Calculated properties

crystal & symmetry & case & theory & remark & result & lab value \\
\hline
ordered Sn₀.₂₅Ge₀.₇₅ & P6₃mc & - & GGA-PBE & without LO-TO splitting & highest phonon wavenumber at q = 0 (without LO–TO splitting) 249 cm-1 & - \\
MoTiTe₄ & P4/mmm & biaxial ε∥ = -0.75%, (001) plane & vdW-DF-cx & - & density of states within about 0.2 eV of the Fermi energy 1.181 states/eV per atom; spin polarization near the Fermi level -3.44 %; highest spin moment of any atom 1.151 Bohr magnetons & - \\
NbWO5 & Pmc21 & - & revTPSS & - & density of states within about 0.4 eV of the Fermi energy 0.262 states/eV per atom & - \\
Mn2Fe5NiB4 & Pm & - & LDA & - & density of states within about 0.4 eV of the Fermi energy 1.041 states/eV per atom; spin polarization near the Fermi level -1.31 %; highest spin moment of any atom 1.324 Bohr magnetons & - \\
Y₂OSe₂ & Pnma & - & HSE & - & computed bandgap energy 2.60 eV & - \\
ordered Mg₀.₅Hg₀.₅S & R3m & - & HSE & - & computed Eg^dir 1.658 eV & - \\
TiVW₂N₂ & C222 & - & MS2 & - & density of states within about 0.4 eV of the Fermi energy 0.420 states/eV per atom & - \\
CdPbSe2 & P-4m2 & - & GGA-PBE & without LO-TO splitting & highest phonon wavenumber at q = 0 (without LO–TO splitting) 152 cm-1 & - \\
NbW₂CN₂ & P-6m2 & ε_biax = -2.4% in the (0001) plane, all other strains zero & GGA-PBE & - & density of states within about 0.2 eV of the Fermi energy 0.278 states/eV per atom & - \\
NbMoReWS₈ & Pmm2 & biaxial ε∥ = -1%, (010) plane & r2SCAN+rVV10 & - & density of states within about 0.4 eV of the Fermi energy 0.346 states/eV per atom & - \\
ordered WS₁.₂₅Se₀.₇₅ & P3m1 & - & PBE0@PBE & - & computed bandgap energy 1.84 eV & - \\
Heusler MnCo₂Si & - & - & r²SCAN & - & density of states within about 0.2 eV of the Fermi energy 0.260 states/eV per atom; mean magnitude of the group velocity on the Fermi surface 6.204 10⁵ m/s; spin polarization near the Fermi level 89.73 %; highest spin moment of any atom 3.249 Bohr magnetons & ordered moment 3.6 μB (L21, for Mn) \\
SnGe₆Pb & Pm & - & GFN1-xTB (tight binding) & - & mean atomic volume 27.2 Å3/atom & - \\
SnTiN₂ & Ima2 & - & PET-OMAD-S (machine-learned potential) & - & VRH shear modulus G 40.74 GPa; isotropic Young's modulus in the Voigt–Reuss–Hill (VRH) scheme 107.0 GPa; ν_VRH 0.313; longitudinal sound speed in the polycrystalline material 5.233 km/s; transverse elastic wave velocity in the polycrystal 2.728 km/s; Debye temperature (elastic) 370.5 K & - \\
Ta₂NbN₃ & P-62m & +3% [0001] uniaxial strain & SevenNet-l3i5 (machine-learned potential) & - & mean atomic volume 11.9 Å3/atom & - \\
InGaNAs & R3m & - & revPBE & doubtful & density of states within about 0.2 eV of the Fermi energy 0.306 states/eV per atom; mean magnitude of the group velocity on the Fermi surface 3.575 10⁵ m/s & - \\
CaCuP & P6₃/mmc & +1.5% [0001] uniaxial strain & PET-OMAD-S (machine-learned potential) & without LO-TO splitting & highest phonon wavenumber at q = 0 (without LO–TO splitting) 302 cm-1 & - \\
NbW₃Se₈ & Imm2 & ε_biax = +2% in the (010) plane, all other strains zero & LDA & doubtful & density of states within about 0.4 eV of the Fermi energy 0.258 states/eV per atom & - \\
ordered Ta₀.₅Nb₀.₅Ru & P4mm & biaxial ε∥ = +1.5%, (110) plane & PET-OMat-S (machine-learned potential) & - & mean atomic volume 16.4 Å3/atom & - \\
IrPtAl₂ & P4/mmm & biaxial ε∥ = +3%, (001) plane & revTPSS & doubtful & mean magnitude of the group velocity on the Fermi surface 7.139 10⁵ m/s & - \\
SrFeNO₂ & P4/mmm & P = 7.5 GPa & PBE+U & - & density of states within about 0.2 eV of the Fermi energy 0.362 states/eV per atom; spin polarization near the Fermi level 87.49 %; highest spin moment of any atom 3.355 Bohr magnetons & - \\
InGaAl2As2Sb2 & Pm & -2.4% biaxial strain in the (001) plane & r²SCAN & - & E_strain 12.63 meV atom⁻¹; mean in-plane normal stress in the tension-positive convention -3.158 GPa & - \\
P-AuBr & - & biaxial ε∥ = +2.4%, (001) plane & PBE+D3 & - & me* 0.77 m_e & - \\
ordered InAs₀.₂₅Sb₀.₇₅ & P-4m2 & - & LDA & - & E_f -0.12 eV atom⁻¹ & - \\
Ta₅Ni₄Si₄ & I4/m & - & GGA-PBE & - & lattice constant a 10.09 angstrom; lattice constant c 3.565 angstrom & - \\
InGaN2 & P-4m2 & - & PBE0 & - & computed Eg^dir 2.225 eV & In0.5Ga0.5N (alloy, wurtzite, P63mc): band gap 1.75 eV (film, 295 K, optical absorption) \\
Nb₂Co₃Ge & P6₃/mmc & - & GGA-PBE & - & lattice constant a 4.905 angstrom; lattice constant c 7.653 angstrom & - \\
TiSi & Cmmm & initial space group Cmmm & GGA-PBE & doubtful: it includes the strain energy of another functional's geometry & E_f -0.52 eV atom⁻¹ & TiSi (orthorhombic, Pnma): formation enthalpy -39.2 kcal/mol \\
KYAu₂Al₂ & Cm & - & PET-OMat-S (machine-learned potential) & - & wavenumber of the lowest-lying optical phonon at the Brillouin zone centre (negative if imaginary) 66.33 cm-1 & - \\
PtPdS₄ & - & 2D form, under an in-plane biaxial strain of -3% & GGA-PBEsol & - & E_strain 21.34 meV atom⁻¹; avg. in-plane σ2D (tension > 0) -3.242 N/m & - \\
LiCrF₄ & I4₁/amd & - & GGA-PBE & - & E_f -2.57 eV atom⁻¹ & - \\
Li₂NbAsO₆ & R-3 & - & SevenNet-l3i5 (machine-learned potential) & without LO-TO splitting & highest phonon wavenumber at q = 0 (without LO–TO splitting) 821 cm-1 & - \\